First-principles data

| Crystal | Space group | Case | observed | Functional | Remark | Result |
|---|---|---|---|---|---|---|
| Zr3N2 | R-3c | -1.5% equibiaxial strain in (10-10) | - | r²SCAN | - | density of electronic states g(E) within roughly 0.2 eV on either side of the Fermi level 0.384 states/eV per atom |
| HfNiGe2 | Pmn21 | - | - | GGA-PBEsol | - | mean atomic volume 15.6 A^3/atom |
| HfSiO4 | F-43m | - | HfSiO4 (I41/amd): volume = 10.73 Å³/atom (diffraction) | SevenNet-l3i5+D3(BJ) (machine-learned potential) | - | mean atomic volume 23.2 A^3/atom |
| NbSi3C4 | P3m1 | - | - | PET-OMAD-S (machine-learned potential) | - | K_0 204 GPa |
| NbC | P63mc | at a pressure of 10 GPa | NbC (face-centred cubic, Fm-3m) at ambient pressure: density = 7.8 g/cm³ | GGA-PBE | - | calculated density 7.173 g cm⁻³; mean nearest-neighbor separation 2.097 Å; d_min(Nb–any atom) 2.091 Å |
| LaLi2In | Fm-3m | - | - | RPBE+D3 | - | frequency of the lowest Γ-point optical mode (negative values denote imaginary frequencies) 86.24 1/cm |
| ordered Sn0.2Ge0.4Si0.4 | R3m | -3.6% equibiaxial strain in (0001) | - | PET-OMAD-S (machine-learned potential) | - | mean atomic volume 22.7 A^3/atom |
| Cd2Bi | P6/mmm | - | - | GGA-PBE | - | calculated density 8.898 g cm⁻³; mean nearest-neighbor separation 3.093 Å; cell parameter a 5.053 Å; c-axis length 3.661 Å; average distance from the Cd site to its 11 nearest neighbors 3.340 Å |
| Ti2N2O | Cmc21 | - | - | GGA-PBEsol | - | cell parameter a 10.03 Å; b-axis lattice constant 5.981 Å; c-axis length 5.427 Å; calculated density 2.853 g cm⁻³; mean nearest-neighbor separation 1.843 Å; shortest O–neighbor distance in the first coordination shell 1.811 Å |
| HfSn2GeO8 | Pm | - | - | GGA-PBEsol | - | K_0 168 GPa |
| Ti2NbCN2 | P-3m1 | -4.5% biaxial strain in (0001), no Poisson relaxation | - | GGA-PBEsol | doubtful: the k-mesh, or the interpolation on it, may be too coarse | density of electronic states g(E) within roughly 0.2 eV on either side of the Fermi level 0.335 states/eV per atom |
| ordered Ta0.5Nb0.5Rh3 | P4/mmm | - | - | PET-OMat-S (machine-learned potential) | - | mean atomic volume 14.8 A^3/atom |
| hexagonal NiSe | - | +2% equibiaxial strain in (11-20) | - | DFT-LDA | - | out-of-plane strain ε_⊥ for the (11-20) orientation -2.389 % |
| 1T-SnS2 | - | under +1.5% shear between [11-20] and [1-100] | - | r²SCAN+D3(BJ) | - | E(ε) − E(0) 0.806 meV atom⁻¹; shear stress component 0.754 GPa |
| ZnHgSeTe | R3m | - | - | GGA-PBEsol | - | calculated density 6.920 g cm⁻³; mean nearest-neighbor separation 2.593 Å; cell parameter a 4.291 Å; c-axis length 21.34 Å; average distance from the Zn site to its 4 nearest neighbors 2.576 Å |
| WNb3Se7Te | P3m1 | +1.5% equibiaxial strain in (0001) | - | GFN1-xTB (tight binding) | - | mean atomic volume 18.1 A^3/atom |
| HfNb2N3 | P-3m1 | lattice fixed to that of HfZr2N3 | - | optB88-vdW | - | density of electronic states g(E) within roughly 0.2 eV on either side of the Fermi level 0.485 states/eV per atom |
| MoGeSi | I4mm | +2.4% equibiaxial strain in (110) | - | r²SCAN+rVV10 | - | density of electronic states g(E) within roughly 0.2 eV on either side of the Fermi level 0.111 states/eV per atom |
| thortveitite-type Y2Si2O7 | - | -0.75% equibiaxial strain in (100) | - | GGA-PBEsol | - | E(ε) − E(0) 0.988 meV atom⁻¹; avg. in-plane stress (+ = tension) -1.398 GPa |
| ordered GeS0.25Te0.25Se0.5 | Pm | -1.5% biaxial strain in (001), no Poisson relaxation | - | GGA-PBEsol | - | hole conductivity effective mass (directional harmonic mean) 0.875 m0 |
| GaAl2BN4 | P3m1 | - | - | DFT-LDA | doubtful: it includes the strain energy of another functional's geometry | formation energy per atom -1.22 eV atom⁻¹ |
| Cr3WSb4 | P2/m | - | - | MACE-MPA-0 (machine-learned potential) | doubtful: it relaxed to a cell whose proportions differ from the given one's by over 8%; without LO-TO splitting | ω_max(Γ) 206 1/cm |
| ordered CuIn0.5Ga0.5O2 | P-3m1 | - | - | RPBE | without LO-TO splitting | ω_max(Γ) 657 1/cm |
| ZnSiAs2 | R3m | - | - | GGA-PBE | - | density of electronic states g(E) within roughly 0.2 eV on either side of the Fermi level 0.156 states/eV per atom; average band velocity magnitude at E_F 4.003 10⁵ m/s |
| HfTi2N3 | P-3m1 | - | - | GGA-PBEsol | - | density of electronic states g(E) within roughly 0.2 eV on either side of the Fermi level 0.351 states/eV per atom |
| Ca3TaCAs2 | P-6m2 | - | - | GGA-PBEsol | - | formation energy per atom -0.34 eV atom⁻¹ |
| FePt3 | P4/mmm | +1.5% biaxial strain in the (001) plane, other dimensions held | - | GGA-PBEsol | - | mean nearest-neighbor separation 2.740 Å; shortest Fe–neighbor distance in the first coordination shell 2.740 Å; maximum first-shell bond length around iron 2.775 Å |
| CoCuAl4O8 | F-43m | - | - | MACE-MPA-0 (machine-learned potential) | - | frequency of the lowest Γ-point optical mode (negative values denote imaginary frequencies) 146.5 1/cm |
| WPCl | P-6m2 | - | - | DFT-LDA | - | mean atomic volume 16.5 A^3/atom |
| Hf2VSiO8 | P-4m2 | at a pressure of 1.5 GPa | - | MACE-MPA-0 (machine-learned potential) | - | mean atomic volume 10.3 A^3/atom |
| hcp Zn | P63/mmc | - | density = 7100 kg/m³ (hcp, 293 K), a = 2.67, c = 4.966 Å (hcp) | GGA-PBE | - | calculated density 7.223 g cm⁻³; mean nearest-neighbor separation 2.688 Å; cell parameter a 2.688 Å; c-axis length 4.804 Å; average distance from the Zn site to its 12 nearest neighbors 2.774 Å |
| Sr2ScNbO6 | Pmm2 | - | - | rSCAN | - | mean atomic volume 13.4 A^3/atom |